{"formula": "LiMgBi", "sg": "P6_3mc", "observed": "LiMgBi (antifluorite type, F-43m): band gap = 0.4 eV", "xc": "HSE06", "theoretical minimum vertical gap between the valence and conduction bands [eV]": 0.67}
{"formula": "CsFe2O4", "sg": "Cm", "xc": "r²SCAN+U", "enthalpy of formation [eV atom⁻¹]": -1.53}
{"formula": "chromic oxide", "sg": "R-3c", "case": "element: Cr", "xc": "PBEsol+U+V", "average linear-response Hubbard U [eV]": 6.56, "linear-response inter-site V averaged over the ligands [eV]": 1.07, "PBEsol+U+V d-orbital weight at the VBM [%]": 20}
{"formula": "YTeCl", "sg": "Pmmn", "case": "(001) surface plane", "xc": "r²SCAN+rVV10", "surface energy per unit area [J/m²]": 0.09}
{"formula": "KZn2PS", "sg": "I4mm", "xc": "r2SCAN", "net magnetization [Bohr magnetons per atom]": 0.00}
{"formula": "Gd5CuSb3", "sg": "P63/mcm", "xc": "PBE", "enthalpy of formation [eV atom⁻¹]": -0.87}
{"formula": "CsFeOSe", "sg": "Ima2", "case": "transition: Néel", "xc": "r²SCAN linear response, Monte Carlo", "Néel point calculated by the linear-response method [K]": 1063}
{"formula": "AgHgF4", "sg": "P4/mbm", "xc": "r2SCAN", "crystal density [g/cm^3]": 7.61, "decomposition energy (negative if stable) [meV atom⁻¹]": 15, "cohesion energy [eV atom⁻¹]": 2.60}
{"formula": "nitrogen sesquioxide", "sg": "P2_12_12_1", "xc": "r²SCAN+D4", "theoretical E_gap [eV]": 1.28}
{"formula": "RbRu2GeAs", "sg": "I4mm", "xc": "r2SCAN", "enthalpy of formation [eV atom⁻¹]": -0.28}
{"formula": "Nb6IrPt", "sg": "Pm-3", "xc": "r2SCAN", "enthalpy of formation [eV atom⁻¹]": -0.47}
{"formula": "KMgInSb2", "sg": "I-4m2", "xc": "HSEsol", "enthalpy of formation [eV atom⁻¹]": -0.47}
{"formula": "CaNb2N4", "sg": "Pc", "xc": "r²SCAN+rVV10", "cell volume per atom [Å³ per atom]": 13.8}
{"formula": "Mg2NiGe", "sg": "I4/mmm", "xc": "PBE", "net magnetization [Bohr magnetons per atom]": 0.00}
{"formula": "NaPd2AlO6", "sg": "R3", "xc": "r²SCAN+rVV10", "enthalpy of formation [eV atom⁻¹]": -1.38}
{"formula": "SrOs2O6", "sg": "P-31m", "xc": "r²SCAN linear response, Monte Carlo", "Néel point calculated by the linear-response method [K]": 365}
{"formula": "tetragonal TlInSe2", "sg": "I4/mcm", "xc": "a fit to the RPA's screening (on r²SCAN's bands)", "inverse screening radius [Å⁻¹]": 1.19}
{"formula": "SrLaTe2", "sg": "Pnma", "xc": "PBE", "crystal density [g/cm^3]": 5.56, "decomposition energy (negative if stable) [meV atom⁻¹]": 85, "cohesion energy [eV atom⁻¹]": 4.25, "density of states at the Fermi energy [per eV per atom]": 0.69}
{"formula": "Ba3SrCuO5", "sg": "Pmmn", "xc": "r2SCAN", "highest magnetic moment on any atom [Bohr magnetons]": 0.43, "volume magnetization μ0M [T]": 0.00, "energetic preference for ferromagnetism over the lowest-lying alternative ordering [meV per magnetic atom]": -56}
{"formula": "VCl3", "sg": "R-3c", "observed": "VCl3 (R-3): band gap = 2.08 eV (film, 1 layer, 4.3 K, scanning tunnelling spectroscopy)", "xc": "r²SCAN+U+rVV10", "theoretical minimum vertical gap between the valence and conduction bands [eV]": 0.83}
{"formula": "SrMn(PO4)2", "sg": "C2/c", "xc": "r²SCAN+U", "enthalpy of formation [eV atom⁻¹]": -2.62}
{"formula": "Cs3Sb2Cl9", "sg": "R3m", "xc": "an optimally tuned hybrid (PBE-based)", "tuned short-range exact-exchange mixing parameter [%]": 36.1, "spread of the Wannier function used for tuning [Å²]": 1.69}
{"formula": "Eu3Br5Cl", "sg": "Imm2", "xc": "r²SCAN+rVV10", "enthalpy of formation [eV atom⁻¹]": -2.38}
{"formula": "CuSiO3", "sg": "Pmma", "xc": "PBE", "net magnetization [Bohr magnetons per atom]": 0.00}